| crystal | symmetry | system | functional | remark | result | experiment |
|---|---|---|---|---|---|---|
| fluorite CaF₂ | - | O-on-F substitution (OF), 1 in 16 | DFT-PBEsol | - | cell parameter a 5.411 Å; mean distance between the dopant and its 4 nearest neighbours 2.355 Å; atomic volume change ΔΩ/Ω0 0.635 % | - |
| CsCl | - | film, in (001) orientation,, about 14 Å thick | DFT-PBEsol | - | cell parameter a 4.879 Å; mean distance to the closest neighbouring atom 3.409 Å; distance between the outermost atomic planes 10.31 Å | - |
| WVS₄ | P-6m2 | Bi-on-vanadium substitution (Bi_V), 1 in 4 | PBE+D3(BJ) | - | cell parameter a 3.226 Å; c-axis lattice parameter 11.92 Å; mean distance between the dopant and its 6 nearest neighbours 2.623 Å; atomic volume change ΔΩ/Ω0 5.657 % | - |
| YGaSc4N6 | P2/m | - | DFT-PBE | - | cell parameter a 5.584 Å; unit cell dimension b 3.220 Å; c-axis lattice parameter 7.924 Å | - |
| KMgBi | P4/nmm | - | DFT-r2SCAN | - | cell parameter a 4.899 Å; c-axis lattice parameter 8.394 Å; theoretical density 4.491 g cm⁻³; mean distance to the closest neighbouring atom 3.217 Å; shortest interatomic distance d_min 2.990 Å | a = 4.881, c = 8.382 Å |
| AuCr₂GaO₄ | C2/m | Rh-on-Cr substitution (RhCr), under -1% of biaxial strain in the (001) plane (on the ordered crystal's own axes), 12.5% Rh | DFT-PBEsol | not the ground state | cell parameter a 12.50 Å; unit cell dimension b 2.898 Å; c-axis lattice parameter 5.083 Å; mean distance between the dopant and its 6 nearest neighbours 2.020 Å; atomic volume change ΔΩ/Ω0 0.482 % | - |
| AgCuAl₂ | P4mm | Li-on-Ag substitution (LiAg), 12.5% Li | rev-vdW-DF2 | - | cell parameter a 2.791 Å; c-axis lattice parameter 7.784 Å; mean distance between the dopant and its 12 nearest neighbours 2.797 Å; atomic volume change ΔΩ/Ω0 -0.535 % | - |
| Nb₂Cr₂CN | P2₁/m | - | DFT-PBEsol | - | cell parameter a 6.083 Å; unit cell dimension b 3.035 Å; c-axis lattice parameter 7.219 Å; theoretical density 7.869 g cm⁻³; mean distance to the closest neighbouring atom 2.041 Å; lattice angle β of the conventional cell 90.03 ° | - |
| TaMoCo₆ | P-6m2 | - | DFT-PBEsol | - | cell parameter a 5.069 Å; c-axis lattice parameter 4.061 Å | - |
| AlBP₂ | - | nanosheet | DFT-PBEsol | - | cell parameter a 3.481 Å; unit cell dimension b 6.328 Å; distance between the outermost atomic planes 0.000 Å | - |
| Mo₂GaC MAX phase | P6₃/mmc | under -0.75% of biaxial strain in the (0001) plane (on the ordered crystal's own axes) | DFT-PBEsol | - | cell parameter a 3.013 Å; c-axis lattice parameter 13.18 Å | unstrained Mo2GaC (MAX phase, P63/mmc): a = 3.01, c = 13.18 Å |
| NaZnAs | P4/nmm | under +2.25% of biaxial strain in the (001) plane | DFT-PBEsol | - | cell parameter a 4.217 Å; c-axis lattice parameter 6.945 Å | unstrained NaZnAs (P4/nmm): a = 4.176 Å |
| GaAlSb₂ | P3m1 | - | DFT-PBEsol | - | cell parameter a 4.330 Å; c-axis lattice parameter 7.129 Å | - |
| TaWS₃Se | P3m1 | - | PBE+D3(BJ) | - | cell parameter a 3.260 Å; c-axis lattice parameter 12.17 Å | - |
| Ga₃AlN₄ | Cm | - | DFT (LDA) | - | cell parameter a 11.54 Å; unit cell dimension b 3.133 Å; c-axis lattice parameter 5.422 Å; theoretical density 5.609 g cm⁻³; mean distance to the closest neighbouring atom 1.901 Å; lattice angle β of the conventional cell 118.0 ° | - |
| Y₂ScInN₄ | C2/m | - | DFT-PBEsol | - | cell parameter a 10.92 Å; unit cell dimension b 3.346 Å; c-axis lattice parameter 5.808 Å; theoretical density 6.251 g cm⁻³; mean distance to the closest neighbouring atom 2.318 Å; lattice angle β of the conventional cell 99.76 ° | - |